## MgZn4O5 (R3m)
PBE results
harmonic average of the effective mass of holes over crystal directions: 0.570 m0

## AlB3Sb4 (Imm2)
LAK results
density of states within about 0.2 eV of the Fermi energy: 0.242 states/eV per atom

## CdZn<sub>3</sub>O<sub>4</sub> (No. 8), biaxial ε<sub>∥</sub> = +2.25%, (001) plane
PBE results
longest Zn–X distance (X = first-shell neighbor): 2.081 Å
relative change in the (001) interplanar spacing: -2.527 %

## nitratine (NaNO<sub>3</sub>) (No. 167), uniaxially strained by -0.5% along [11-20]
PBEsol results
volume: 12 Å3/atom
observed: unstrained NaNO3 (R-3c): volume 12.48 Å³/atom (293 K, diffraction)

## Zn6B2C3O3 (Pmm2), at 9 GPa
PBE results
density of states within about 0.4 eV of the Fermi energy: 0.194 states/eV per atom

## B2 CsBr
r2SCAN results
modulus of rigidity (Hill average): 9.46 GPa
VRH Young's modulus: 23.59 GPa
elastic stiffness coefficient c<sub>11</sub>: 30.63 GPa
elastic stiffness coefficient c<sub>12</sub>: 8.01 GPa
elastic stiffness coefficient c<sub>44</sub>: 8.39 GPa
observed: shear modulus 8.85 GPa (CsCl structure, polycrystal, 298 K, Voigt-Reuss-Hill average of single-crystal constants, from single-crystal elastic constants), Young's modulus 23.4 GPa (polycrystal, 220 K, Hill average computed from single-crystal elastic constants), C11 30.63 GPa (CsCl type, single crystal, 298 K), C12 10.3 GPa (at 4.2 K, on a single crystal), C44 7.2 GPa (CsCl type)

## GeSi2O6 (C2), +1% uniaxial strain along [100]
rigid-ion Morse (force field) results
remark: without LO-TO splitting
maximum zone-center phonon frequency (no LO-TO splitting): 1047 1/cm

## pyrite-type RuS2 (Pa-3), started as P1
r²SCAN+D3(BJ) results
mass density: 6.222 g cm⁻³
average nearest-neighbour interatomic distance: 2.235 Å
unit cell dimension a: 5.608 Å
shortest Ru nearest-neighbor distance: 2.350 Å
observed: density 6.248 g/cm³ (pyrite, 298 K, X-ray diffraction), a = 5.59 Å (laurite, natural crystal, X-ray diffraction)

## InGa3Se2S2 (P3m1), at 4 GPa
revTPSS results
theoretical electronic band gap: 1.0 eV

## 3R graphite (C), starting from R-3m structure 2
PW91 results
remark: doubtful: it includes the strain energy of another functional's geometry
total energy with respect to the P63/mmc structure: -0.33 meV atom⁻¹

## Zr<sub>2</sub>CB (No. 123)
revPBE results
density of states within about 0.2 eV of the Fermi energy: 0.354 states/eV per atom
avg. Fermi velocity v<sub>F</sub>: 6.840 10⁵ m/s

## BiSb3STe5 (R3m)
LDA results
volume: 30 Å3/atom

## WMoS<sub>2</sub>Se<sub>2</sub> (No. 8), strained +2.4% in shear between [010] and [001]
PBE0@PBE results
theoretical electronic band gap: 1.8 eV
observed: WMoS2Se2 (alloy, P63/mmc): optical gap 1.74 eV (nanostructure, UV-Vis absorbance)

## TiCoMoAl (No. 216)
PET-OMat-S (machine-learned potential) results
isotropic aggregate V<sub>P</sub>: 5.505 km/s
transverse elastic wave velocity in the polycrystal: 2.307 km/s
elastic-constant Debye temperature T<sub>D</sub>: 319.8 K

## IrRh<sub>4</sub>Al<sub>5</sub> (No. 83)
PET-OMat-S (machine-learned potential) results
modulus of rigidity (Hill average): 94.31 GPa
VRH Young's modulus: 243.9 GPa
elastic stiffness coefficient c<sub>11</sub>: 318.4 GPa
elastic stiffness coefficient c<sub>12</sub>: 123.7 GPa
elastic stiffness coefficient c<sub>13</sub>: 146.1 GPa
elastic stiffness coefficient c<sub>33</sub>: 300.0 GPa

## CaH4ZnO4, sheet, -0.5% biaxial strain in its plane
rev-vdW-DF2 results
theoretical minimum vertical band gap: 3.441 eV

## cubic GaP
PET-OMAD-S (machine-learned potential) results
empirical-model Hv: 6.794 GPa
isotropic aggregate V<sub>P</sub>: 5.769 km/s
transverse elastic wave velocity in the polycrystal: 3.289 km/s
elastic-constant Debye temperature T<sub>D</sub>: 400.3 K
observed: Knoop hardness 964 kgf/mm² (zincblende), longitudinal speed of sound 6.33 km/s, transverse speed of sound 3.75 km/s, Debye temperature 446 K (sphalerite)

## LaNi3Pb2 (P6/mmm)
PBE results
density of states within about 0.2 eV of the Fermi energy: 1.131 states/eV per atom

## HfZr3S8 (Cmmm)
r2SCAN results
formation energy from the elements: -1.5 eV atom⁻¹

## α-Al2O3 (R-3c), at 12 GPa
PBEsol results
volume: 8 Å3/atom
observed: Al2O3 (R-3c) at ambient pressure: volume 8.47 Å³/atom (diffraction)

## Cs (No. 229), biaxial ε<sub>∥</sub> = -3%, (111) plane
PBE+SOC results
density of states within about 0.2 eV of the Fermi energy: 0.936 states/eV per atom
avg. Fermi velocity v<sub>F</sub>: 6.574 10⁵ m/s
mean in-plane stress (negative in compression): -0.424 GPa

## Li3PO4 (Pmn21), on the lattice of Li3VO4
r2SCAN results
electron effective mass m*: 0.61 m0

## Ga<sub>4</sub>InN<sub>5</sub> (No. 166), biaxial ε<sub>∥</sub> = -0.5%, (0001) plane
HSEsol results
remark: doubtful: the k-points may have missed a band edge, or a crossing of bands
theoretical electronic band gap: 1.7 eV
observed: In0.20Ga0.80N (alloy, P63mc): band gap 2.4 eV (film, 298 K, n-type, corrected for Fermi energy using interpolated electron mass, resonant Raman scattering)

## half-Heusler ScNiSb (F-43m)
PBEsol results
volume: 18 Å3/atom